## MnP-type WP(001), film 9.3 angstroms in thickness
r²SCAN results
computed energy band gap: 0.0 eV
measured: bulk WP (B31, Pnma): band gap = 0 eV (a metal, no gap)

## fcc Cu(311), film 14.0 angstroms in thickness
PBEsol results
computed energy band gap: 0.0 eV
measured: bulk Cu (Fm-3m): band gap = 0 eV (a metal, no gap)

## Al$_{6}$PSb$_{2}$As$_{3}$ (Pm)
HSE06@PBE results
computed energy band gap: 1.4 eV

## SbInSeTe$_{2}$ (R3m)
PBE+D3(BJ) results
computed energy band gap: 0.0 eV

## YSc$_{3}$InN$_{5}$(010) (Imm2), film 9.2 angstroms in thickness
PBEsol results
computed energy band gap: 0.7 eV

## LaBiS3 (P3m1), (11-20) surface, 4.6 Å film
HSE06@PBE results
computed energy band gap: 2.3 eV

## Rb$_{2}$O(10-11) (R-3m), film 14.6 angstroms in thickness
PBE results
computed energy band gap: 0.3 eV

## TaSiC$_{2}$(11-20) (R3m), film 6.4 angstroms in thickness
r²SCAN results
computed energy band gap: 0.3 eV